DFT results

| crystal | space group | case | method | remark | result | observed |
|---|---|---|---|---|---|---|
| Eu1 Hf1 Na1 O6 W1 | F-43m | - | PBEsol+U | - | net magnetic moment μ 0.70 μB/atom | - |
| Ge1 In1 Sr1 | Pnma | uniaxial [100] strain of +3% | DFT-PBEsol | - | mean density of states in a window of roughly ±0.4 eV centred on E_F 0.357 states/eV per atom; strain energy per atom 4.864 meV atom⁻¹; uniaxial normal stress (compression negative) 2.054 GPa | - |
| Cd3 Hg4 S4 Se3 | R3m | - | Stillinger-Weber (force field) | without LO-TO splitting | highest Γ-point phonon frequency 363 cm-1 | - |
| Cu3 Mg1 O4 | P3m1 | - | DFT-PBEsol | - | ρ 5.131 g/cm^3; ⟨d_NN⟩ 1.929 Å; a 3.171 Å; c-axis length 10.37 Å; avg. NN distance at the Cu site (4 neighbors) 1.942 Å | - |
| ordered InSb0.5As0.5 | P-4m2 | - | DFT-r2SCAN | - | mean atomic volume 31.8 Å³ per atom | - |
| ZrHfCN | R3m | - | DFT-PBE | - | mean density of states in a window of roughly ±0.2 eV centred on E_F 0.238 states/eV per atom; mean Fermi velocity ⟨v_F⟩ 8.480 10⁵ m/s | - |
| VSiC2 | P63mc | on the lattice of ZrSiC2 | DFT-PBEsol | - | mean density of states in a window of roughly ±0.2 eV centred on E_F 0.646 states/eV per atom | - |
| Mn1 Ni3 | Pm-3m | (110) in-plane biaxial strain of +1.6%, no out-of-plane cell relaxation | DFT (LDA) | - | mean Fermi velocity ⟨v_F⟩ 1.926 10⁵ m/s; spin polarisation near the Fermi level 16.41 %; maximum spin magnetic moment on a single atom 2.806 μ_B; strain energy per atom 8.590 meV atom⁻¹; ⟨σ_∥⟩ (tension positive) 8.101 GPa | unstrained Mn1 Ni3 (Pm-3m): ordered moment 3.15 μB (for Mn, atomically ordered alloy, approximate value) |
| CaF2-type cobalt disilicide | - | +0.5% equibiaxial strain in (001) | GFN1-xTB (tight binding) | - | strain energy per atom 0.295 meV atom⁻¹; ⟨σ_∥⟩ (tension positive) 0.730 GPa | - |
| Ba3 Nb2 O9 Sr1 | P63/mmc | -2.25% equibiaxial strain in (0001) | DFT-r2SCAN | - | a 5.886 Å; c-axis length 16.21 Å; ρ 5.662 g/cm^3; ⟨d_NN⟩ 2.149 Å; d_min(Sr–first shell) 2.427 Å; longest center-to-vertex distance in the Sr coordination polyhedron 2.427 Å | unstrained Ba3 Nb2 O9 Sr1 (P63/mmc): a = 6.064, c = 15.38 Å (diffraction) |
| stannous oxide | - | free-standing 2D crystal | WC | - | ionization potential 5.34 eV | - |
| ordered PtS0.75Se1.25 | P3m1 | - | PET-MAD-S 1.6 (machine-learned potential) | doubtful: it includes the strain energy of another functional's geometry | formation enthalpy -0.44 eV per atom | - |
| As2 Cl12 Cs4 Mn1 | R-3m | uniaxial [1-100] strain of -0.75% | DFT-PBE | - | net magnetic moment μ 0.26 μB/atom | - |
| magnesium metasilicate | C2/m | - | DFT-PBE | doubtful: it includes the strain energy of another functional's geometry | formation enthalpy -2.52 eV per atom | MgSiO3 (orthoenstatite, Pbca): formation enthalpy -1546.3 kJ/mol (298 K, calorimetry) |
| ordered Cd0.5Zn0.5Cl2 | I-4 | (100) in-plane biaxial strain of -1.5%, no out-of-plane cell relaxation | PET-MAD-S 1.6 (machine-learned potential) | - | strain energy per atom 0.892 meV atom⁻¹; ⟨σ_∥⟩ (tension positive) -0.359 GPa | - |
| Mg3ZnO4 | Pmm2 | -1.5% biaxial strain in the (010) plane | DFT-PBEsol | without LO-TO splitting | highest Γ-point phonon frequency 572 cm-1 | - |